{"compound": "Pd6AuHg", "space_group": "C2/m", "system": "(112) facet", "method": "r²SCAN", "remark": "on (112), nearest to Pd", "DFT-r2SCAN reaction barrier for H2O dissociation from the adsorbed molecular precursor [eV]": 1.14, "activation barrier Ea for dissociative adsorption of H2O(g) calculated with the r2SCAN functional [eV]": 0.71, "DFT-r2SCAN energy of side-by-side H2O dissociation products [eV]": 0.35, "r2SCAN TS energy for H2O dissociation relative to the gas-phase molecule and clean surface [eV]": 0.71}
{"compound": "NaTaW2N4", "space_group": "P63/mmc", "method": "r²SCAN+rVV10", "net magnetic moment μ [μB/atom]": 0.00}
{"compound": "SrHf2N3", "space_group": "P-3m1", "method": "r²SCAN", "volume per atom [Å3/atom]": 13.3}
{"compound": "Y2Ta3Ge4", "space_group": "Pnma", "method": "r²SCAN", "net magnetic moment μ [μB/atom]": 0.00}
{"compound": "MgSc2SnN4", "space_group": "I4/mmm", "method": "r²SCAN", "crystallographic density Dx [g cm⁻³]": 5.31, "ΔE vs. competing phases [meV atom⁻¹]": 89, "energy of cohesion [eV/atom]": 5.27}
{"compound": "Heusler Co2TiSn", "method": "r²SCAN", "shear modulus [GPa]": 92, "modulus of elasticity in tension [GPa]": 234}
{"compound": "BaThSbS", "space_group": "R3m", "method": "r²SCAN+rVV10", "net magnetic moment μ [μB/atom]": 0.00}
{"compound": "Na3ScV2O8", "space_group": "Pnnm", "method": "r²SCAN", "crystallographic density Dx [g cm⁻³]": 3.17, "ΔE vs. competing phases [meV atom⁻¹]": 14, "energy of cohesion [eV/atom]": 5.53}
{"compound": "Lu2Cu2O5", "space_group": "Pna21", "system": "(110) facet", "method": "r²SCAN+U+rVV10", "surface energy γ [J m-2]": 1.48}
{"compound": "chalcopyrite magnesium silicon diphosphide", "method": "r²SCAN", "volume per atom [Å3/atom]": 20.8, "experimental value": "volume = 20.65 Å³/atom (diffraction)"}
{"compound": "Bi2GeS4", "space_group": "R-3m", "method": "HSE06", "calculated minimum direct band gap [eV]": 1.22, "calculated electronic band gap Eg with SOC included [eV]": 0.74}
{"compound": "hollandite titanium(IV) oxide", "method": "HSE06", "calculated minimum direct band gap [eV]": 4.27, "crystallographic density Dx [g cm⁻³]": 3.48, "ΔE vs. competing phases [meV atom⁻¹]": 64, "experimental value": "density = 3.46 g/cm³ (hollandite TiO2(H)); TiO2 (anatase, I41/amd): smallest direct gap = 3.5 eV"}